First-principles data

Crystal & Symmetry & Case & Theory & Remark & Result & measured \\
\hline
Cs2TiCl6 & Fm-3m & (111) surface, 5.9 Å film & DFT-HSE06 & - & electron affinity 3.8 eV & - \\
Ga2TeSe & #156 & two-dimensional structure, 2 layers & r2SCAN+D3(BJ) & doubtful & ionisation energy 5.0 eV & - \\
Al5GaSe6 & - & two-dimensional structure & MACE-MPA-0+D3(BJ) (machine-learned potential) & - & formation energy per atom -0.6 eV atom⁻¹ & - \\
SiO2 & P1 & Bi substituting for Si (site 3 of 4), 25% Bi & DFT (LDA) & - & M_tot per cell 1 μB; largest local spin magnetic moment μ_spin 0.178 μB & - \\
lithium iodide & - & slab model of the (001) surface, about 15 Å thick & r2SCAN+rVV10 & - & electron affinity 1.2 eV & - \\
NaLiCu2TiSe4 & P-42m & - & DFT-r2SCAN & doubtful: the cell and its end members may not have kept one structure & mixing enthalpy with respect to P-43m NaCu3TiSe4 and P-43m NaLi3TiSe4 -11.63 meV/atom & - \\
(100)-oriented CoCuSi2 surface & #31 & 3.4 Å film & DFT-PBE & - & mean nearest-neighbour (NN) spacing 2.224 Å; height difference between the highest and lowest nuclei in the film 1.969 Å; shortest interatomic distance d_min 2.192 Å & - \\
(10-10)-oriented MgAl surface & #166 & 14.0 Å film & revPBE & doubtful: it includes the strain energy of another functional's geometry & surface energy γ 0.7 J/m2 & - \\
(11-20)-oriented gamma-molybdenum monocarbide surface & - & 7.3 Å film & DFT (LDA) & - & electronic DOS in a window of about ±0.2 eV centered on the Fermi energy 0.479 states/eV per atom & - \\
Ca2CuO2Cl2 & I4/mmm & (100) surface, 3.8 Å film & DFT-r2SCAN & - & work function Φ 5.3 eV & - \\
Sr2HfTiO6 & I4/m & neutral Ti vacancy, 40-atom cell, from the pure elements & MACE-MPA-0 (machine-learned potential) & - & formation enthalpy 15.4 eV & - \\
Al6As2PSb3 & P31m & neutral P-on-Al antisite (next to 1 As and 3 Sb), 36-atom cell & DFT-PBEsol & - & theoretical energy gap between occupied and unoccupied states 0.000 eV & - \\
BiSb3S3Te3 & Cm & - & PBE+D3(BJ) & - & lattice parameter a 19.22 Å; b 4.110 Å; cell parameter along the c axis 7.084 Å; ρ_calc 6.305 g cm⁻³; mean nearest-neighbour (NN) spacing 2.853 Å; β (conventional cell) 97.47 degrees & - \\
TiTa2NbC4 & #65 & - & DFT (LDA) & - & lattice parameter a 6.208 Å; b 8.783 Å; cell parameter along the c axis 3.104 Å & - \\
Al3GaO6 & #8 & - & DFT-r2SCAN & - & theoretical widest DOS gap near the Fermi level E_F 4.692 eV; theoretical energy gap between occupied and unoccupied states 4.692 eV & Al3GaO6 (alloy, R-3c): band gap 7.88 eV (film, XPS energy-loss onset) \\
InGa3O6 & #146 & Ge_Ga center (site 3 of 3), 1 in 12 & DFT-PBEsol & - & lattice parameter a 5.159 Å; cell parameter along the c axis 13.73 Å; mean distance between the dopant and its 6 nearest neighbours 1.967 Å; ΔV/V (per-atom volumes) 1.122 % & - \\
(10-10)-oriented hexagonal close-packed aluminum surface & - & 14.8 Å film & DFT-PBEsol & - & surface energy γ 1.0 J/m2 & Al (Fm-3m): mean surface energy 1.08 J/m² (polycrystal) \\
(11-20)-oriented Cd3SSeTe surface & #156 & 4.3 Å film & DFT-PBE & doubtful: it includes the strain energy of another functional's geometry & surface energy γ 0.2 J/m2 & - \\
SnSiGe2 & R3m & neutral Ge-on-Si antisite (site 1 of 2), 32-atom cell, from the pure elements & DFT-PBEsol & doubtful: it includes the strain energy of another functional's geometry & formation enthalpy -0.1 eV & - \\
In & Im-3m & - & DFT (LDA) & - & electronic DOS in a window of about ±0.2 eV centered on the Fermi energy 0.471 states/eV per atom; mean carrier speed at the Fermi energy 14.40 10⁵ m/s & - \\
GaAl5P2As4 & Cm & (010) surface, 6.0 Å film & HSE06@PBE & - & theoretical band gap E_g 1.0 eV & - \\
WMo2C3 & #187 & - & MACE-MPA-0 (machine-learned potential) & - & elastic stiffness c44 143.8 GPa; polycrystalline Poisson's ratio ν (Hill average) 0.306 & - \\
Fe2CoAl & P4/mmm & - & EAM (force field) & doubtful: it relaxed to a cell whose proportions differ from the given one's by over 8% & elastic stiffness c44 89.89 GPa & - \\
H2P2ZrO6 & #164 & two-dimensional structure, 2 layers & PBE+D3(BJ) & - & ionisation energy 6.5 eV & - \\